Task: estimate the TM result for BiIn (space group P4/nmm) (remark: doubtful: it relaxed to a cell whose proportions differ from the given one's by over 8%).
Answer: volume 28.9 Å³ per atom
Experiment gives it a volume of 29.88 Å³/atom (diffraction).

Q: What does HISS give for TaMo2TiSi4 (space group Pmm2)?
A: The volume is 14.5 Å³ per atom.

Task: estimate the hybrid DFT (HSE06) result for SnAl2ZnSb4 (space group I-42m).
Answer: volume 30.5 Å³ per atom

Q: What does DFT-PBEsol give for VRbI3 (space group P63/mmc) (remark: not the ground state)?
A: The volume is 36.5 Å³ per atom.
When VRbI3 (P63cm) is measured, the volume is 37.76 Å³/atom (diffraction).

Q: What does DFT-PBEsol give for ordered Ge0.1Si0.9 (space group I-4)?
A: The volume is 20.3 Å³ per atom.

Task: estimate the DFT (r2SCAN) result for InAg2Y3 (space group P4/mmm).
Answer: volume 24.8 Å³ per atom

Q: What does DFT-PBEsol give for WNb (space group Fd-3m) (-2% [001] uniaxial strain)?
A: The volume is 16.3 Å³ per atom.

Q: What does hybrid DFT (HSE06) give for W2MoGeC4 (space group P3m1) (+0.5% biaxial strain in the (11-20) plane)?
A: The volume is 12.5 Å³ per atom.

Task: estimate the DFT (LDA) result for A15 V3Si (space group Pm-3n).
Answer: volume 12.2 Å³ per atom
As measured, V3Si (Pm-3n) has a volume of 13.24 Å³/atom (diffraction).

Q: What does PET-OMat-S (machine-learned potential) give for Na2KAs (space group Immm)?
A: The volume is 25.8 Å³ per atom.

Task: estimate the MACE-MPA-0 (machine-learned potential) result for Hf3C2N (space group P-3m1).
Answer: volume 12.2 Å³ per atom

Task: estimate the DFT (r2SCAN) result for ZrPdZnIn (space group Imm2).
Answer: volume 17.8 Å³ per atom

Q: What does DFT-PBEsol give for ordered Ti2Mo0.5W0.5C2 (space group Pm) ((001) plane strained biaxially by -1.5%)?
A: The volume is 11.1 Å³ per atom.

Task: estimate the DFT (r2SCAN) result for InNaTl2F6 (space group I4/m).
Answer: volume 16.2 Å³ per atom

Q: What does OFR2 give for PtPdSi4 (space group P4/mmm) (at 10 GPa)?
A: The volume is 15.0 Å³ per atom.

Task: estimate the DFT (r2SCAN) result for Al2GaInN3Sb (space group Pm).
Answer: volume 16.9 Å³ per atom